Calculated properties

GaP (space group C2/m) by r2SCAN => volume 20.3 Å³/atom; vs experimental value: GaP (F-43m): volume = 20.24 Å³/atom (diffraction)
ScAl$_{3}$O$_{6}$ (space group R3) by PBEsol => volume 9.2 Å³/atom
zinc-blende CdS (space group F-43m) by PBE+U => volume 26.1 Å³/atom; vs experimental value: volume = 24.81 Å³/atom (diffraction)
TiCuSb (space group P6$_{3}$/mmc) by PBE => volume 17.1 Å³/atom